Calculated properties

According to MACE-MPA-0+D3(BJ) (machine-learned potential), trigonal ordered MoS1.5Se0.5 in P3m1 (uniaxial [1-100] strain of +1.5%) (remark: without LO-TO splitting) has a highest phonon wavenumber at q = 0 (without LO–TO splitting) of 473 cm-1.
According to PBE+D3(BJ)-ATM+SOC, ZrTa in P-3m1 (remark: without LO-TO splitting) has a highest phonon wavenumber at q = 0 (without LO–TO splitting) of 193 cm-1.
In experiments on CsI (Pm-3m), the highest zone-centre phonon is 63.7 cm⁻¹ (give or take 1.7). According to LDA, CsI in Fm-3m (remark: without LO-TO splitting) has a highest phonon wavenumber at q = 0 (without LO–TO splitting) of 74 cm-1.
Measurements on unstrained TiO2 (anatase, I41/amd) find a highest zone-centre phonon of 639 cm⁻¹ (powder, Raman). At the GFN1-xTB (tight binding) level, anatase (TiO2) ((110)-plane biaxial strain: -3%) (remark: without LO-TO splitting) shows a highest phonon wavenumber at q = 0 (without LO–TO splitting) of 592 cm-1.
At the r2SCAN level, ZrTi2N3 in P-3m1 (at 7.5 GPa) (remark: without LO-TO splitting) shows a highest phonon wavenumber at q = 0 (without LO–TO splitting) of 607 cm-1.
Measurements on MgS (Fm-3m) find a highest zone-centre phonon of 240 cm⁻¹ (infrared spectroscopy). According to SevenNet-0+D3(BJ) (machine-learned potential), zincblende MgS (remark: without LO-TO splitting) has a highest phonon wavenumber at q = 0 (without LO–TO splitting) of 310 cm-1.
According to PBE, rhombohedral ordered LiTa0.5Nb0.5O3 in R-3 (remark: without LO-TO splitting) has a highest phonon wavenumber at q = 0 (without LO–TO splitting) of 868 cm-1.
At the LDA level, L12 InAg3 (remark: without LO-TO splitting) shows a highest phonon wavenumber at q = 0 (without LO–TO splitting) of 166 cm-1.
Experimentally, NbKO3 (Amm2) has a highest zone-centre phonon of 602 cm⁻¹ (orthorhombic perovskite, ceramic, 300 K, Raman scattering). At the PBE level, orthorhombic NbKO3 in Amm2 (starting from the Pm structure) (remark: without LO-TO splitting) shows a highest phonon wavenumber at q = 0 (without LO–TO splitting) of 604 cm-1.
Measurements on GaAs (P63mc) find a highest zone-centre phonon of 267 cm⁻¹ (nanostructure, Raman scattering at room temperature). At the PBEsol level, wurtzite GaAs in P63mc (at 2 GPa) (remark: without LO-TO splitting) shows a highest phonon wavenumber at q = 0 (without LO–TO splitting) of 273 cm-1.
According to PBEsol, hcp Ru (shear strain of +3.38% between the [0001] and [1-100] directions) (remark: without LO-TO splitting) has a highest phonon wavenumber at q = 0 (without LO–TO splitting) of 268 cm-1.
At the RPBE level, B2 RuAl (remark: without LO-TO splitting) shows a highest phonon wavenumber at q = 0 (without LO–TO splitting) of 302 cm-1.
In experiments on unstrained GaN (P63mc), the highest zone-centre phonon is 692 cm⁻¹ (300 K, inelastic x-ray scattering). At the PBE level, wurtzite GaN in P63mc (on the lattice of AlN) (remark: without LO-TO splitting) shows a highest phonon wavenumber at q = 0 (without LO–TO splitting) of 749 cm-1.
As measured, unstrained ZnSb (orthorhombic, Pbca) has a highest zone-centre phonon of 195 cm⁻¹ (single crystal, infrared reflectivity). According to PBEsol, orthorhombic ZnSb in Pbca (+1% uniaxial strain along [100]) (remark: without LO-TO splitting) has a highest phonon wavenumber at q = 0 (without LO–TO splitting) of 202 cm-1.
According to PBEsol, tetragonal TeSe in P4/mmm (remark: without LO-TO splitting) has a highest phonon wavenumber at q = 0 (without LO–TO splitting) of 150 cm-1.
At the MACE-MPA-0 (machine-learned potential) level, TiW in Cmmm (-3% biaxial strain in the (001) plane, other dimensions held) (remark: without LO-TO splitting) shows a highest phonon wavenumber at q = 0 (without LO–TO splitting) of 278 cm-1.